Simulation summary

[r2SCAN] Sn2Pb3Se2Te3 in C2/m: lattice parameter a = 14.84 Å, unit-cell edge length b = 4.478 Å, length of lattice vector c = 10.94 Å, ρ = 7.345 g cm⁻³, average nearest-neighbor distance ⟨dNN⟩ = 3.096 Å, angle β between the conventional lattice vectors a and c = 119.4 °
[r²SCAN+D3(BJ)] InGa2AlSe4 in P3m1: lattice parameter a = 3.811 Å, length of lattice vector c = 32.86 Å
[r2SCAN] HgLi2Br4 in P-42m, Ga_Hg center, 1 in every 4 substituted: lattice parameter a = 5.935 Å, length of lattice vector c = 5.797 Å, mean dopant–neighbour distance over the 4 closest atoms = 2.369 Å, relative change in volume per atom = 0.015 %
[r2SCAN] Al2AgLiSe4 in I-4, Zn_Ag center, 1 in every 4 substituted: lattice parameter a = 5.958 Å, length of lattice vector c = 10.80 Å, mean dopant–neighbour distance over the 4 closest atoms = 2.565 Å, relative change in volume per atom = 0.257 %
[r2SCAN] Pb7S5Se2 in C2/m, Sn substituting for Pb (site 4 of 4), 1 in 21: lattice parameter a = 7.404 Å, unit-cell edge length b = 4.261 Å, length of lattice vector c = 24.48 Å, mean dopant–neighbour distance over the 6 closest atoms = 2.971 Å, relative change in volume per atom = 0.004 %
[r2SCAN] ScAg2CoF7 in Imma, Cl substituting for F (next to 1 Sc), 1 in 28 (remark: not the ground state): lattice parameter a = 7.464 Å, unit-cell edge length b = 10.55 Å, length of lattice vector c = 7.898 Å
[r2SCAN] antiferroelectric NaCN in Pmmn: lattice parameter a = 3.604 Å, unit-cell edge length b = 5.397 Å, length of lattice vector c = 4.851 Å [experimental value: a = 3.621, b = 5.446, c = 4.823 Å (5 K, neutron powder diffraction, on the paper's own axes)]
[r2SCAN] CuIr3La2P4 in C222, Ag_Ir center (4-fold site), 1 in every 9 substituted: lattice parameter a = 6.039 Å, unit-cell edge length b = 6.028 Å, length of lattice vector c = 9.518 Å, mean dopant–neighbour distance over the 4 closest atoms = 2.635 Å, relative change in volume per atom = 1.464 %
[r2SCAN] YMn2Al5 in I4/mmm: lattice parameter a = 4.105 Å, length of lattice vector c = 15.85 Å
[r2SCAN] ZnPd9Nb2 in P4/mmm: lattice parameter a = 3.920 Å, length of lattice vector c = 11.75 Å
[r2SCAN] Zn4Hg2S3Se3 in P3m1: lattice parameter a = 4.024 Å, length of lattice vector c = 19.86 Å
[r2SCAN] NaGeSbO5 in C2/c, Al_Ge center, 1 in every 6 substituted: lattice parameter a = 6.753 Å, unit-cell edge length b = 8.908 Å, length of lattice vector c = 7.284 Å, mean dopant–neighbour distance over the 4 closest atoms = 1.754 Å, relative change in volume per atom = 0.519 %
[r2SCAN] Sc4C3 in I-43d, Te_Sc center, 1 in every 16 substituted: lattice parameter a = 7.244 Å, mean dopant–neighbour distance over the 3 closest atoms = 2.173 Å, relative change in volume per atom = 1.629 %
[r2SCAN] Ag3Al5 in P-4m2: lattice parameter a = 4.038 Å, length of lattice vector c = 8.105 Å
[r2SCAN] Sr5As3 in P63/mcm: lattice parameter a = 9.015 Å, length of lattice vector c = 7.288 Å
[r²SCAN+D3(BJ)] NbHf2S3Te3 in P3m1: lattice parameter a = 3.687 Å, length of lattice vector c = 19.16 Å
[r2SCAN] Rb2LiLuCl6 in Fm-3m, Se substituting for Cl, 8.33% Se: lattice parameter a = 10.31 Å, mean dopant–neighbour distance over the 2 closest atoms = 2.667 Å, relative change in volume per atom = 1.835 %
[r2SCAN] Ni4PdCo in Cm, Li_Ni center (site 1 of 4), 1 in every 24 substituted: lattice parameter a = 10.95 Å, unit-cell edge length b = 2.550 Å, length of lattice vector c = 5.040 Å, mean dopant–neighbour distance over the 12 closest atoms = 2.555 Å, relative change in volume per atom = 0.212 %
[r2SCAN] Rh3Ta2 in Fdd2: lattice parameter a = 9.436 Å, unit-cell edge length b = 13.17 Å, length of lattice vector c = 4.959 Å
[r2SCAN] Pt5MgP in P4/mmm, Se_P center, 1 in every 4 substituted: lattice parameter a = 3.928 Å, length of lattice vector c = 6.995 Å, mean dopant–neighbour distance over the 8 closest atoms = 2.512 Å, relative change in volume per atom = 1.489 %
[r2SCAN] Si7C5Ge2 in I-4m2, Bi_Si center (site 4 of 4), dopant: Bi, 14.3%: lattice parameter a = 3.173 Å, length of lattice vector c = 39.47 Å, mean dopant–neighbour distance over the 4 closest atoms = 2.726 Å, relative change in volume per atom = 11.63 %
[r2SCAN] arsenopyrite-type IrN2, As_N center (site 1 of 2), 1 in every 32 substituted: lattice parameter a = 4.875 Å, unit-cell edge length b = 4.945 Å, length of lattice vector c = 4.926 Å, d_avg (doped site to nearest atom) = 1.733 Å, relative change in volume per atom = 2.724 %
[r2SCAN] Al4Ga3MgCa2 in P-4m2: lattice parameter a = 4.282 Å, length of lattice vector c = 11.25 Å
[r2SCAN] rock-salt InAs, Ag_In center, 1 in every 16 substituted: lattice parameter a = 5.676 Å, mean dopant–neighbour distance over the 6 closest atoms = 2.785 Å, relative change in volume per atom = -0.423 %